Computed values

At the hybrid DFT (HSE06) level, AgCu2SbS4 in I-4 shows a calculated band-gap energy of 0.83 eV.
At the hybrid DFT (HSE06) level, rhombohedral FeAcO3 in #167 shows a calculated smallest valence-to-conduction band separation at the same k-point of 3.77 eV, a mass density of 8.75 g/cm³ and an energy above the convex hull of competing phases of -88 meV per atom.
At the DFT (r2SCAN) level, orthorhombic V3C in #63 shows a volume of 10.7 Å^3/atom.
According to r²SCAN+U, triclinic Ta8IrCr7O32 in #1 (remark: the magnetic order is undecided) has a min(E_non-FM) − EFM of -5 meV per magnetic atom.
At the r²SCAN+U level, monoclinic V2CuCs2O8 in #4 shows a volume of 19.0 Å^3/atom.
According to DFT (r2SCAN), monoclinic Cu49Ni2Ge6 in #8 has a formation energy per atom of 0.02 eV atom⁻¹.
At the DFT (r2SCAN) level, the (001) facet of gamma′-divanadium pentoxide shows a surface formation energy of 0.33 J/m².
According to DFT (r2SCAN), the (11-22) facet of hexagonal Cr3Al2N6 in #182 has a surface formation energy of 2.40 J/m².
According to DFT (r2SCAN), the (001) facet of tetragonal MoGeSi in #129 has a surface formation energy of 1.38 J/m².
In experiments on MgSO4 (Cmcm), the bulk modulus is 64.11 GPa (neutron powder diffraction to 6.4 GPa at room temperature). According to DFT (r2SCAN), MgSO4 in I-4 has a bulk elastic modulus of 12 GPa.
According to DFT (r2SCAN), the (101) facet of orthorhombic Sc2SbS in #62 has an E_vac − EF of 3.70 eV.
At the DFT (r2SCAN) level, tetragonal SrSi2S5 in #122 shows a magnetic moment per atom of 0.00 Bohr magnetons per atom.